[PBEsol+DMFT] VSn3S2Se6 (P3m1): computed Eg = 0.00 eV
[MS0] orthorhombic Ir5Zn3 (No. 65): volume per atom = 13.7 Å³/atom
[DFT-HSE06] monoclinic F5Pd2 (No. 15): computed Eg = 0.00 eV
[DFT-PBEsol] CdTiSeO6 (P-31c): elastic stiffness constant C13 = 73.34 GPa, elastic stiffness constant C33 = 143.2 GPa, elastic stiffness constant C44 = 38.33 GPa, Voigt-Reuss-Hill Poisson ratio ν_VRH = 0.329, vL (polycrystal) = 6.078 km/s, polycrystalline shear wave velocity = 3.066 km/s
[PET-OMat-S (machine-learned potential)] monoclinic Mg3S2SeTeZn (No. 5): Hill-averaged shear modulus GH = 18.54 GPa, E_Hill = 49.29 GPa, maximum phonon frequency at Γ (simulation cell) = 351.6 cm^-1, relative energy vs. the Pmm2 ordering with 57% heteroatomic pairs = -2.315 meV per atom, Voigt-Reuss-Hill Poisson ratio ν_VRH = 0.330, vL (polycrystal) = 4.698 km/s
[DFT-PBEsol] orthorhombic AsP3Pd2Sr (No. 44), -1.6% biaxial strain in the (010) plane: volume per atom = 19.4 Å³/atom
[DFT-r2SCAN] orthorhombic AlGaHgNi3 (No. 47), +1% biaxial strain in the (001) plane: volume per atom = 13.1 Å³/atom
[DFT-HSE06] scheelite-type lutetium orthovanadate, +2% uniaxial strain along [110]: computed Eg = 4.04 eV; vs expt.: unstrained LuVO4 (I41/amd): band gap = 3.8 eV (single crystal)
[DFT-r2SCAN] monoclinic B2N2SSc8Se3 (No. 12): mean density of states in a window of roughly ±0.4 eV centred on EF = 0.184 states/eV per atom
[MACE-MPA-0 (machine-learned potential)] monoclinic Ag2CdO4Pb (No. 10) (remark: without LO-TO splitting): highest Γ-point phonon frequency = 407 cm^-1
[BEEF-vdW] hexagonal silicon monotelluride (No. 186): volume per atom = 33.2 Å³/atom
[DFT-r2SCAN] Bi3As5Te6 (Pm), -1% biaxial strain in the (001) plane: length of lattice vector a = 7.150 Å, lattice parameter b = 4.142 Å, lattice parameter c = 14.58 Å, theoretical density = 6.918 g/cm³, mean NN distance = 2.772 Å, d_min(Bi–first shell) = 2.776 Å
[rSCAN] monoclinic BaO3Sb (No. 12): computed direct band gap = 2.052 eV; vs expt.: BaO3Sb (breathing-distorted cubic perovskite, Fm-3m): smallest direct gap = 2.54 eV (powder, 300 K, diffuse reflectance spectroscopy)
[DFT-r2SCAN] Ag3Cu3Sn2 (R3m), at 1.5 GPa: mean density of states in a window of roughly ±0.2 eV centred on EF = 0.211 states/eV per atom
[DFT (LDA)] tetragonal AsTeU (No. 129), +4.5% biaxial strain in the (001) plane, other dimensions held: mean density of states in a window of roughly ±0.2 eV centred on EF = 3.245 states/eV per atom, spin polarisation near the Fermi level = 89.92 %, largest local spin magnetic moment μ_spin = 2.082 μ_B; vs expt.: unstrained AsTeU (I4/mmm): ordered moment = 1.29 μB (for U, neutron diffraction)
[r2SCAN+D3(BJ)] trigonal Hf3PtS8 (No. 164), on the lattice of Hf3PtSe8: mean NN distance = 2.532 Å, ⟨dNN⟩ (S site, 3-fold coordination) = 2.532 Å
[DD-RSH-CAM] tetragonal Mg4RbSb3 (No. 123): computed Eg = 1.46 eV
[DFT-PBEsol] BaCo2Si (P63/mmc), -3.6% biaxial strain in the (0001) plane (remark: doubtful): magnetocrystalline anisotropy energy (MAE, easy axis positive) = -0.021 meV per atom
[MS-B86bl] orthorhombic AlB2Fe2 (No. 65), spins up-up-down: mean density of states in a window of roughly ±0.4 eV centred on EF = 0.383 states/eV per atom, spin polarisation near the Fermi level = 13.87 %, largest local spin magnetic moment μ_spin = 1.278 μ_B; vs expt.: AlB2Fe2 (Cmmm): ordered moment = 1.19 μB (powder, for Fe, 2 K, saturation magnetization per Fe atom)
[SevenNet-l3i5 (machine-learned potential)] tetragonal La2Mn3Si4Zn (No. 115): volume per atom = 17.7 Å³/atom
[PET-OMat-S (machine-learned potential)] L12 Ni3Sn: Hill-averaged shear modulus GH = 74.62 GPa, E_Hill = 194.2 GPa, elastic stiffness constant C11 = 234.9 GPa, elastic stiffness constant C12 = 126.4 GPa, elastic stiffness constant C44 = 92.37 GPa, Voigt-Reuss-Hill Poisson ratio ν_VRH = 0.301
[DFT-HSE06] monoclinic Al3BGaP5 (No. 8): computed direct band gap = 1.810 eV
[DFT (LDA)] Cu3In2Sn3 (R-3m): frequency of the lowest Γ-point optical mode (negative values denote imaginary frequencies) = -72.96 cm^-1
[mBEEF] orthorhombic CSi6Sn3 (No. 44) (remark: doubtful: it includes the strain energy of another functional's geometry): formation energy per atom = 0.40 eV atom⁻¹